Computed values

* Al₅MoRu₆ (Immm): HISS theoretical band gap Eg 0.00 eV
* Ag₂S (001) surface (P2₁2₁2₁), thickness t = 10.6 Å: HSE theoretical band gap Eg 0.86 eV [experiment: bulk Ag2S (P21/c): band gap 0.92 eV (powder, diffuse reflectance spectroscopy)]
* PtRuW₂ (I4/mmm), V_Pt⁰, supercell of 32 atoms: AM05 density of states within about 0.4 eV of the Fermi energy 0.599 states/eV per atom
* Al₃In₂Sb₅ (100) surface (Imm2), thickness t = 8.9 Å: r²SCAN theoretical minimum direct band gap 1.144 eV
* AuCu2 (I4/mmm), (110) surface, 8.6 Å film: GGA-PBEsol vacuum work function 5.04 eV
* tetragonal O₃PbTi: HSE theoretical max. energy gap near EF 3.208 eV, theoretical HOMO-LUMO energy gap ΔEHL 3.208 eV
* MoOsTa₂ (Fm3̄m): GGA-PBEsol density of states within about 0.4 eV of the Fermi energy 0.319 states/eV per atom
* CuFePd₃ (001) surface (Cmcm), thickness t = 3.9 Å: LDA (remark: doubtful: it includes the strain energy of another functional's geometry) surface energy 2.17 J/m^2
* beta-GaSe (P6₃/mmc), Li_Ga, 1 out of 16: PET-OMat-S+D3(BJ) (machine-learned potential) substitutional energy 0.77 eV
* BaIrRhSn₂ (P4/nmm): vdW-DF-cx density of states within about 0.2 eV of the Fermi energy 0.751 states/eV per atom
* LiO (112̄0) surface (P6̄m2), thickness t = 7.8 Å: HSE theoretical band gap Eg 3.67 eV [experiment: bulk LiO (P63/mmc): optical gap 3.0 eV (powder, 295 K, UV/Vis diffuse reflectance)]
* CdZn5S4Te2 (P3m1), Se substituting for Te (site 1 of 2), 1 in 8: PBEsol+D3(BJ) theoretical max. energy gap near EF 0.202 eV, theoretical HOMO-LUMO energy gap ΔEHL 0.202 eV